{"formula": "LaYGa2O6 (lanthanum yttrium gallium oxide)", "sg": "No. 123", "xc": "rSCAN", "calculated band gap [eV]": 3.49}
{"formula": "CaBPF10", "sg": "No. 189", "xc": "DFT-PBEsol", "calculated band gap [eV]": 7.13}
{"formula": "Cu2GaAlO4 (copper gallium aluminum oxide)", "sg": "No. 164", "xc": "revTPSS", "calculated band gap [eV]": 1.35, "experiment": "CuAl0.5Ga0.5O2 (alloy, R-3m): band gap = 2.84 eV (optical absorption)"}
{"formula": "CaTiO3", "sg": "Pm-3m", "xc": "PBEsol0", "calculated band gap [eV]": 3.96, "experiment": "CaTiO3 (Pnma): band gap = 3.6 eV (approximate)"}
{"formula": "ilmenite-type MgGeO3", "case": "at 2.5 gigapascals", "xc": "TASK", "calculated band gap [eV]": 6.12, "experiment": "MgGeO3 (Pbca) at ambient pressure: optical gap = 5.68 eV (polycrystal, 295 K, diffuse reflectance)"}
{"formula": "Au4SnIn intermetallic", "sg": "No. 146", "case": "at 8 gigapascals", "xc": "DFT-r2SCAN", "calculated band gap [eV]": 0.00}
{"formula": "AlN", "sg": "Fm-3m", "xc": "revPBE", "calculated band gap [eV]": 4.40, "experiment": "AlN (hexagonal, P63mc): band gap = 6.3 eV"}
{"formula": "WGeO4", "sg": "No. 166", "xc": "DFT-PBEsol", "calculated band gap [eV]": 2.12}
{"formula": "CrMnB8 (chromium manganese boride)", "sg": "No. 10", "xc": "LAK", "calculated band gap [eV]": 0.00}
{"formula": "PbRuPAs", "sg": "No. 156", "xc": "DFT-PBEsol", "calculated band gap [eV]": 0.00}
{"formula": "K2TeOF4", "sg": "Cmcm", "case": "at 4.5 GPa", "xc": "HSE06@PBE", "calculated band gap [eV]": 6.38}
{"formula": "2H-WSe2", "case": "uniaxial [0001] strain of -4.5%, laterally clamped", "xc": "HSE06@PBE", "calculated band gap [eV]": 1.01, "experiment": "unstrained WSe2 (P63/mmc): band gap = 1.2 eV (indirect)"}
{"formula": "GaAlAs2 (gallium aluminum arsenide)", "sg": "No. 156", "xc": "DFT-PBE", "calculated band gap [eV]": 0.77}
{"formula": "Li4OS", "sg": "P-43m", "xc": "GW (G0W0 from LDA)", "calculated band gap [eV]": 4.53}
{"formula": "wurtzite GaP", "sg": "No. 186", "case": "-1% biaxial strain parallel to (10-10)", "xc": "HSE06@PBE", "calculated band gap [eV]": 2.02, "experiment": "GaP (P63mc): band gap = 2.19 eV (nanostructure, film, 10 K, photoluminescence excitation)"}
{"formula": "KNbO3", "sg": "Pm-3m", "xc": "HSE06@PBE", "calculated band gap [eV]": 3.35}
{"formula": "HfTiSn2S8", "sg": "C2/m", "case": "+4.5% shear strain between [100] and [010]", "xc": "HSEsol", "calculated band gap [eV]": 0.79}
{"formula": "ZrTiO4 (zirconium titanium oxide)", "sg": "No. 13", "case": "-1.2% biaxial strain parallel to (001)", "xc": "DFT-PBE", "calculated band gap [eV]": 2.92, "experiment": "unstrained ZrTiO4 (alloy, Pbcn): band gap = 3.65 eV (diffuse reflectance at room temperature)"}
{"formula": "Rb2PbCdBr6 (rubidium lead cadmium bromide)", "sg": "No. 123", "case": "in the Rb2PbCdCl6 lattice", "xc": "DFT-PBEsol", "calculated band gap [eV]": 0.00}
{"formula": "MgSr2TeO6", "sg": "P4/mmm", "case": "at 6 GPa", "xc": "HSE03", "calculated band gap [eV]": 0.25}
{"formula": "Cd5S2Se2Te", "sg": "No. 119", "xc": "DFT-PBE", "calculated band gap [eV]": 0.42}
{"formula": "WMoSTe3", "sg": "P3m1", "case": "+2% uniaxial strain along [11-20]", "xc": "GW (G0W0 from PBE)", "calculated band gap [eV]": 0.75}
{"formula": "NbW2ReS8 (niobium tungsten rhenium sulfide)", "sg": "No. 25", "case": "uniaxial [001] strain of +1.6%", "xc": "GW (G0W0 from PBE)", "calculated band gap [eV]": 1.06}
{"formula": "Ba2FeTaO6 (barium iron tantalum oxide)", "sg": "No. 123", "case": "at 12 gigapascals", "xc": "DFT-PBE", "calculated band gap [eV]": 0.00}